Calculated properties

With GGA-PBEsol, we obtain for Hf$_5$Bi$_4$ (space group I4/m, no. 87) a mean atomic volume of 25.1 A^3/atom.
Calculations on CuSnBi (space group P$\bar{4}$3m, no. 215) with MACE-MPA-0 (machine-learned potential) yield a mean atomic volume of 25.1 A^3/atom.
With TM, we obtain for La$_4$Ti$_3$O$_{12}$ (space group R$\bar{3}$, no. 148) a mean atomic volume of 12.3 A^3/atom. As measured, La4Ti3O12 (R-3) has a volume of 12.33 Å³/atom (diffraction).
Calculations on ordered Hf$_{0.75}$Zr$_{0.25}$O$_2$ (space group Amm2, no. 38) ((001) plane strained biaxially by +2%) with TM yield a mean atomic volume of 11.4 A^3/atom.
Calculations on WMo$_2$Pt$_2$ (space group I4mm, no. 107) with EAM (force field) (remark: doubtful: it relaxed to a cell whose proportions differ from the given one's by over 8%) yield a mean atomic volume of 15.8 A^3/atom.
Calculations on LuLiSn$_2$ (space group P4/nmm, no. 129) with GGA-PBEsol yield a mean atomic volume of 22.0 A^3/atom.
Calculations on ordered InTe$_{0.5}$Se$_{0.25}$S$_{0.25}$ (space group R3m, no. 160) with HSE06+D3(BJ) yield a mean atomic volume of 30.0 A^3/atom.
With GGA-PBEsol, we obtain for LaLiCu$_2$Ni$_2$ (space group P$\bar{3}$m1, no. 164) a mean atomic volume of 15.2 A^3/atom.
With GGA-PBEsol, we obtain for Sb$_3$Te$_2$S$_2$ (space group C2/m, no. 12) (remark: doubtful) a mean atomic volume of 27.9 A^3/atom.
With SevenNet-l3i5 (machine-learned potential), we obtain for Ru$_4$NiSi$_5$ (space group C2/m, no. 12) a mean atomic volume of 12.6 A^3/atom.
Calculations on Pt2AuTe6 (space group P-31m) with GGA-PBEsol yield a mean atomic volume of 24.6 A^3/atom.
With PET-OMat-S (machine-learned potential), we obtain for NiCo$_5$Ge$_3$ (space group P6$_3$/mcm, no. 193) a mean atomic volume of 11.6 A^3/atom.
Calculations on Pt$_3$Hg$_5$ (space group Cmmm, no. 65) with r²SCAN-L yield a mean atomic volume of 19.4 A^3/atom.
Calculations on ZnAs$_2$Te (space group R3m, no. 160) ((0001) plane strained biaxially by -0.5%) with HSE06+D3 yield a mean atomic volume of 24.5 A^3/atom.
With vdW-DF3-opt2, we obtain for PtBiSn$_6$ (space group R$\bar{3}$, no. 148) a mean atomic volume of 27.7 A^3/atom.
With GGA-PBEsol, we obtain for MoPt$_3$Ni (space group C2/c, no. 15) a mean atomic volume of 14.1 A^3/atom.
Calculations on HfRhIn$_5$ (space group P4/mmm, no. 123) with MACE-MPA-0 (machine-learned potential) yield a mean atomic volume of 22.1 A^3/atom.
Calculations on Ba$_6$Zn$_2$AgIn$_3$ (space group Immm, no. 71) with GGA-PBEsol yield a mean atomic volume of 34.3 A^3/atom.
Calculations on CaZnCdTeO6 (space group R3) with GGA-PBEsol yield a mean atomic volume of 12.5 A^3/atom.
Calculations on HfTiSb (space group P-62m) with r²SCAN yield a mean atomic volume of 20.1 A^3/atom.
With GFN1-xTB (tight binding), we obtain for NbMoS$_4$ (space group R3m, no. 160) (remark: doubtful: it relaxed to a cell whose proportions differ from the given one's by over 8%) a mean atomic volume of 16.8 A^3/atom.
With r²SCAN, we obtain for ordered Mg$_{0.5}$Cd$_{0.25}$Zn$_{0.25}$S (space group Cm, no. 8) (chemically ordered, R3m) a mean atomic volume of 22.5 A^3/atom.
Calculations on TiNi$_5$ (space group C2/m, no. 12) with MACE-MPA-0 (machine-learned potential) yield a mean atomic volume of 11.6 A^3/atom.
Calculations on KAgPtF$_6$ (space group P312, no. 149) ((0001) plane strained biaxially by +1%) with PET-OMat-S (machine-learned potential) yield a mean atomic volume of 18.7 A^3/atom.
With HSE, we obtain for MnRu$_4$Si$_3$ (space group I4/mmm, no. 139) a mean atomic volume of 12.5 A^3/atom.
With r²SCAN, we obtain for SrTi$_2$HfO$_6$ (space group P4/mmm, no. 123) a mean atomic volume of 11.5 A^3/atom.
Calculations on C$_6$H$_5$ClN$_2$O$_2$ (space group Pc, no. 7) (at 2 GPa) with r²SCAN+D3(BJ) (remark: doubtful: the cell isn't fully relaxed) yield a mean atomic volume of 9.4 A^3/atom. Experimentally, C6H5ClN2O2 (Pc) at ambient pressure has a volume of 11.31 Å³/atom (293 K, diffraction).
With PET-OMat-S (machine-learned potential), we obtain for UIrGe$_2$ (space group Immm, no. 71) a mean atomic volume of 19.1 A^3/atom.
Calculations on InGa4P3Sb2 (space group Imm2) (-0.8% uniaxial strain along [001]) with N12 yield a mean atomic volume of 24.0 A^3/atom.
Calculations on L10 FeNi (space group P4/mmm) (-1.2% uniaxial strain along [001]) with r²SCAN-L yield a mean atomic volume of 11.1 A^3/atom. Experimentally, unstrained FeNi (P4/mmm) has a volume of 11.49 Å³/atom (diffraction).
With r²SCAN, we obtain for FeCu$_2$Ga (space group Fm$\bar{3}$m, no. 225) (at 6 GPa) a mean atomic volume of 12.0 A^3/atom.
With GGA-PBEsol, we obtain for Pb4GaTaO8 (space group Cmmm) (at 2 GPa) a mean atomic volume of 14.0 A^3/atom.